With DFT (r2SCAN), we obtain for Bi₂Fe (space group Pnnm, #58) (spin-unpolarized) a mean atomic volume of 22.5 Å³/atom.

With hybrid DFT (HSE06), we obtain for tripotassium hexafluorogallate (space group Fm3̄m, #225) a calculated band-gap energy of 8.30 eV.

Calculations on H₂PdZr₂ (space group I4/mmm, #139) with DFT (r2SCAN) yield a mass density of 7.48 g/cm³, a formation energy with respect to competing phases of 61 meV per atom, a cohesive energy E_c of 4.62 eV per atom and a total DOS at the Fermi energy of 0.68 per eV per atom.

With r2SCAN+rVV10, we obtain for Cu₂RbSe₄Ta (space group Ama2, #40) a net magnetic moment μ of 0.00 μB/atom.

Calculations on Li2GeO3 (space group Cmc21) with hybrid DFT (HSE06) (remark: without LO-TO splitting) yield a highest optical phonon frequency at Γ of 820 cm-1.

Calculations on rubidium hexafluoroplumbate(IV) (space group P3̄m1, #164) with DFT (r2SCAN) yield a mass density of 5.20 g/cm³, a formation energy with respect to competing phases of -56 meV per atom and a cohesive energy E_c of 3.70 eV per atom.

With r2SCAN with independent particles and HSE06's gap, at long wavelengths, we obtain for Rb2GeF6 (space group P-3m1) (gap: HSE06, wavelength: 589, thickness: 500) an index of refraction n(λ → ∞) at the independent-particle level of 1.44 and a long-wavelength birefringence in the independent-particle approximation of 0.010. As measured, Rb2GeF6 (phase not stated) has a refractive index of 1.3898 (at 589 nm, least principal value).

Calculations on Au2HfAl (space group Fm-3m) with PBEsol, quasi-harmonic to first order yield an average linear thermal expansion coefficient at 300 K (PBEsol) of 12.5 ppm/°C, a linear thermal expansivity α averaged from 300 K to 1000 K using the PBEsol functional of 12.8 ppm/°C and a mode-averaged Grüneisen parameter at 300 K calculated with the PBEsol functional of 2.54.

With DFT (r2SCAN), we obtain for D019 AlLa₃ a smallest unscreened plasma frequency for any polarisation direction of 2.96 eV, a maximum directional plasma frequency ω_p,max of 3.78 eV, an rms Fermi velocity of 3.60 10⁵ m/s, a product of bulk resistivity and electron mean free path of 15.1 10⁻¹⁶ Ω m², a ρλ along the best axis of 13.2 10⁻¹⁶ Ω m² and a ρλ figure of merit along the least favorable axis of 21.0 10⁻¹⁶ Ω m².

Calculations on Cs₂I₆LiY (space group Fm3̄m, #225) with hybrid DFT (HSE06) yield a calculated band-gap energy of 3.98 eV.

Calculations on AgP₂YZn (space group P3m1, #156) with BEEF-vdW yield a mean atomic volume of 19.8 Å³/atom.

Calculations on hexagonal lithium zinc antimonide with DFT (r2SCAN) yield a κ_L along the highest-κ direction at 300 K (r2SCAN, BTE) of 2.35 W/(m·K), a r2SCAN BTE mean free path Λ_50 at 50% thermal conductivity accumulation at 300 K of 10.4 nm and an isotopically pure average lattice thermal conductivity at 300 K (r2SCAN, BTE) of 2.11 W/(m·K).

Calculations on face-centered cubic aluminium with PET-OMAD yield a thermal pressure coefficient at 300 K from a machine-learning potential of 4.65 MPa/K.

With r2SCAN, of the electrons alone, at long wavelengths, we obtain for cubic zinc fluorozirconate a n of 1.452 and an optical anisotropy Δn of 0.000.

Calculations on lithium zinc phosphide (space group P4/nmm, #129) with DFT (r2SCAN) yield a mean atomic volume of 16.0 Å³/atom. When LiZnP (F-43m) is measured, the volume is 16.08 Å³/atom (diffraction).

With DFT (r2SCAN), we obtain for NaAgCdSe2 (space group P3m1) (gap: HSE06, wavelength: 589, thickness: 500) a calculated Kane parameter E_p for the transition across the lowest direct bandgap of 1.21 eV.

Calculations on YOI (space group P4/nmm) with DD-r2SCANH with spin-orbit coupling yield a DD-r²SCANH E_g(min. direct) − E_g(fundamental) of 0.25 eV.

With r2SCAN+rVV10, we obtain for Ag₂KSe₄Ta (space group Ama2, #40) a mean atomic volume of 29.1 Å³/atom.

Calculations on Cs2LiLuCl6 (space group Fm-3m) with r2SCAN+rVV10, harmonic yield a maximum phonon frequency (dispersion-corrected r2SCAN) of 298 cm-1, an ω of the most imaginary phonon mode (vdW-corrected r2SCAN, negative, 0 if absent) of 0 cm-1, a frequency ω of the softest q = 0 optical phonon (r2SCAN with a dispersion correction, imaginary values given as negative) of 57 cm-1 and an octahedral tilt mode frequency (dispersion-corrected r2SCAN, negative if imaginary) of 59.7 cm-1.

With BEEF-vdW, we obtain for LaCuCdP2 (space group P3m1) a net magnetic moment μ of 0.00 μB/atom.

With DFT (r2SCAN), we obtain for LaCuZnP2 (space group P3m1) a static dielectric constant κ of 25.8.

With DFT (r2SCAN), we obtain for Ti3InN (space group Pm-3m) a formation energy from the elements of -0.98 eV per atom.

With DFT (r2SCAN), we obtain for AgAlCs₂F₆ (space group Fm3̄m, #225) a high-frequency relative permittivity of 2.43, a wavenumber of the lowest optical phonon at the Γ point of 77 cm-1 and a wavenumber of the highest vibrational mode at the Brillouin zone center with TO–LO splitting of 604 cm-1.

Calculations on RbSrAs (space group P4/nmm) (element: Rb, at: M) with r2SCAN, harmonic yield a lowest Γ-point optical phonon frequency (r2SCAN, negative if imaginary) of 28 cm-1, a frequency of the top phonon branch at Γ at the r2SCAN level, ignoring LO-TO splitting of 157 cm-1, a min. cell-doubling phonon freq. (r2SCAN, imaginary as negative) of -20 cm-1, a r²SCAN minimum phonon frequency (negative if imaginary, otherwise set to 0) of -20 cm-1, a maximum phonon frequency (r2SCAN) of 180 cm-1 and a DFT-r2SCAN lowest phonon wavenumber at q = M (negative for an imaginary mode) of -20 cm-1.